First-principles data

Compound; Symmetry; System; expt.; Method; Remark; Result
Li2ZnTiH8; P-1; at 5 GPa; -; DFT-PBE; -; calculated lowest direct bandgap 1.165 eV
Ni4Co3Ge4; P3m1; +1% biaxial strain in the (11-20) plane; -; DFT-PBEsol; -; "a 3.940 Å; lattice parameter c 9.913 Å; density 8.835 g/cm3; mean nearest-neighbour distance 2.344 Å; distance from cobalt to the closest atom in its first coordination shell 2.259 Å; longest Co–neighbour distance in the first coordination sphere 2.615 Å"
rhombohedral perovskite AlLaO3; -; +3% biaxial strain in the (0001) plane; unstrained AlLaO3 (R-3c): volume = 11.05 Å³/atom (diffraction); DFT (LDA); -; mean atomic volume 11.0 Å3/atom
alpha-Sn; Fd-3m; -; "Debye temperature = 210 K (gray, calorimetric, low-temperature limit); Sn (I41/amd): Vickers hardness = 0.0696 GPa (polycrystal, load 0.49 N, Vickers microhardness), longitudinal speed of sound = 3.32 km/s (polycrystal, 295 K), transverse speed of sound = 1.67 km/s (298 K)"; revTPSS; -; "empirically estimated Vickers hardness 3.049 GPa; isotropic aggregate VP 3.507 km s⁻¹; transverse acoustic velocity vT in polycrystalline form 1.895 km s⁻¹; Debye temperature ΘD from the average sound velocity 192.4 K"
NiSi2; Fm-3m; -1.5% uniaxial strain along [110]; -; MACE-MPA-0 (machine-learned potential); -; lowest ω_opt(Γ) (< 0 if imaginary) 260.1 1/cm
MoW2S3Se3; Cm; -; -; optB88-vdW; -; mean atomic volume 20.0 Å3/atom
Ni3Mn; Pm-3m; +0.8% biaxial strain in the (110) plane; unstrained Ni3Mn (Pm-3m): volume = 11.60 Å³/atom (diffraction); DFT (LDA); -; mean atomic volume 10.4 Å3/atom
SnHfPb2O6; I4mm; -; -; DFT-PBEsol; -; mean atomic volume 13.9 Å3/atom
HfTi3Si4; P21/m; P21/m order with 30% unlike pairs; -; DFT (r2SCAN); -; mean atomic volume 15.3 Å3/atom
SnGe9; Imm2; +0.75% uniaxial strain along [100]; Ge0.9Sn0.1 (alloy, Fd-3m): smallest direct gap = 0.53 eV (film, 59 nm, 82 K, photovoltage spectroscopy); DFT-PBEsol; -; calculated electronic band gap 0.00 eV
VInO4; I4_1/amd; on the lattice of LuVO4; -; DFT-PBEsol; -; "mean nearest-neighbour distance 1.802 Å; ⟨d⟩ from the In site to its 8 NNs 2.326 Å"
Hf3SiSe8; C2/m; -; -; DFT-PBE; doubtful: it includes the strain energy of another functional's geometry; enthalpy of formation -0.87 eV/atom
CuSrSb; F-43m; -; -; DFT-PBE; -; "density 5.717 g/cm3; mean nearest-neighbour distance 2.953 Å; a 6.819 Å; ⟨d⟩ from the Sr site to its 4 NNs 2.953 Å"
Co3InPbS2; R-3m; -4.5% biaxial strain in the (0001) plane; -; DFT (LDA); doubtful: the gap is so narrow that the bands may be crossed or inverted; calculated lowest direct bandgap 0.396 eV
Cd5HgS3Se3; Cm; -; -; Stillinger-Weber (force field); -; compression modulus 58 GPa
In2AlAsSb2; C2/m; -; -; DFT-PBE; -; ⟨d⟩ from the As site to its 2 NNs 2.497 Å
R-phase FeBiO3; -; at 3 GPa; -; DFT-PBE; -; relative volume variation -2.890 %
MgKSb; P4/nmm; -3% biaxial strain in the (001) plane, other dimensions held; -; PET-OMat-S (machine-learned potential); -; lowest ω_opt(Γ) (< 0 if imaginary) 74.48 1/cm
SiSn; P6_3mc; -; -; MACE-MPA-0 (machine-learned potential); -; "Hill shear modulus 26.74 GPa; VRH Young's modulus 70.71 GPa; C11 101.1 GPa; C12 52.46 GPa; C13 42.83 GPa; C33 117.7 GPa"
B12PbSn; P4/mmm; -; -; PET-MAD-S 1.6 (machine-learned potential); -; "Hill shear modulus 80.39 GPa; VRH Young's modulus 206.4 GPa; C11 388.8 GPa; C12 42.84 GPa; C13 44.73 GPa; C33 388.3 GPa"
Al4P2AsSb; P-42m; -1.2% uniaxial strain along [110]; -; GFN1-xTB (tight binding); -; mean atomic volume 22.1 Å3/atom
TiNaS2; R-3m; -; a = 3.469, c = 20.58 Å (diffraction); DFT-PBEsol; -; "density 3.201 g/cm3; mean nearest-neighbour distance 2.540 Å; a 3.474 Å; lattice parameter c 20.09 Å; ⟨d⟩ from the Ti site to its 6 NNs 2.459 Å"
ZnSn2CdO4; P4mm; -; -; DFT (LDA); -; calculated lowest direct bandgap 0.642 eV
MgI2; R-3m; -2.4% biaxial strain in the (0001) plane; -; vdW-DF; -; calculated electronic band gap 3.41 eV
BaCsBr3; Pnma; -; -; DFT (r2SCAN); -; CBM effective mass 0.38 m_e
ZnCdTe2; P-4m2; -2% biaxial strain in the (001) plane; -; DFT-PBE; -; mean atomic volume 32.2 Å3/atom
In2PSb; Cm; -; -; DFT (LDA); -; mean atomic volume 23.1 Å3/atom
PdW2NbSi5; Cm; -; -; DFT-PBEsol; -; density of states within about 0.2 eV of the Fermi energy 0.430 states/eV per atom
V2TiHfO8; Cm; -; -; DFT (r2SCAN); -; highest spin magnetic moment among all atomic sites 0.713 μ_B
cubic Laves phase Ni2Zr; -; -; -; PET-MAD-S 1.6 (machine-learned potential); -; lowest ω_opt(Γ) (< 0 if imaginary) 100.5 1/cm
ZrTaSi2; R-3m; -1% biaxial strain in the (0001) plane; -; DFT-PBEsol; without LO-TO splitting; highest phonon wavenumber at q = 0 (without LO–TO splitting) 380 1/cm
HfTiO4; Pmmn; -; HfTiO4 (orthorhombic alpha-PbO2 type, disordered, Pbcn): formation enthalpy = -2034 kJ/mol, or -3.513 eV/atom (powder, 298 K, oxide-melt solution calorimetry with tabulated oxide enthalpies); AM05; doubtful: it includes the strain energy of another functional's geometry; enthalpy of formation -3.27 eV/atom